We ran DFT-PBEsol on Ni (Fm-3m) and found that its c12 is 184.3 GPa, its c44 is 148.7 GPa, its largest local magnetic moment (spin contribution) is 0.604 μB, its Hill-averaged Poisson ratio is 0.296, its speed of sound (longitudinal, polycrystalline) is 6.294 km/s and its isotropic aggregate VS is 3.385 km/s. In experiments on it, the C12 is 150 GPa (fcc, single crystal), the C44 is 124 GPa (single crystal, resonant frequency in saturating field), the ordered moment is 0.6 μB (for Ni, reduced to saturation at 0 K), the Poisson's ratio is 0.31 (polycrystal, 295 K), the longitudinal speed of sound is 5.79 km/s and the transverse speed of sound is 3 km/s (approximate).